Task: estimate the mBEEF result for WC-type CMo.
Answer: volume per atom 10.2 Å3/atom

Task: estimate the r2SCAN+D3(BJ) result for Hf3Te2 (I4/mmm) (+1.5% uniaxial strain along [100]).
Answer: volume per atom 24.7 Å3/atom

Task: estimate the r2SCAN+D3(BJ)-ATM result for C18H12N4 (P-1) (at 1 GPa).
Answer: volume per atom 9.9 Å3/atom
As measured, C18H12N4 (P-1) at ambient pressure has a volume of 11.19 Å³/atom (295 K, diffraction).

Q: What does r²SCAN give for N₃Sr₃V (Cmcm)?
A: The volume per atom is 18.8 Å3/atom.